Q: What does r2SCAN+D3(BJ) give for monoclinic ZrS3 (zirconium trisulfide) in No. 11 (-3% [010] uniaxial strain)?
A: The lattice constant a is 5.163 Å, the lattice constant b is 3.525 Å, the lattice constant c is 9.073 Å, the density is 3.799 g/cm³, the mean distance to the nearest neighbour is 2.328 Å and the shortest distance from Zr to its first shell of neighbours is 2.587 Å.
Experimentally, ZrS3 (P21/m) has a = 5.12, b = 3.62, c = 8.98 Å (powder X-ray diffraction, on the paper's own axes). Experimentally, unstrained ZrS3 (P21/m) has a density of 3.82 g/cm³.

Q: What does PET-OMat-S (machine-learned potential) give for tetragonal NbFe2 in No. 139?
A: The shear modulus (Hill average) is 56.73 GPa, the Young's modulus (Hill average) is 152.9 GPa, the Poisson's ratio (Hill average) is 0.348, the longitudinal speed of sound in a polycrystal is 5.429 km/s, the transverse speed of sound in a polycrystal is 2.623 km/s and the elastic Debye temperature is 366.5 K.

Task: estimate the PET-OMAD-S (machine-learned potential) result for orthorhombic PbSi2Ge3 in No. 44.
Answer: shear modulus (Hill average) 28.90 GPa, Young's modulus (Hill average) 74.61 GPa, Poisson's ratio (Hill average) 0.291, longitudinal speed of sound in a polycrystal 4.211 km/s, transverse speed of sound in a polycrystal 2.287 km/s and elastic Debye temperature 263.0 K

Q: What does GGA-PBEsol give for Ga2Te3 in I41md (-1.5% biaxial strain in the (001) plane) (remark: doubtful)?
A: The mean electronic relative permittivity is 8.604 and the long-wavelength refractive index (mean over directions) is 2.933.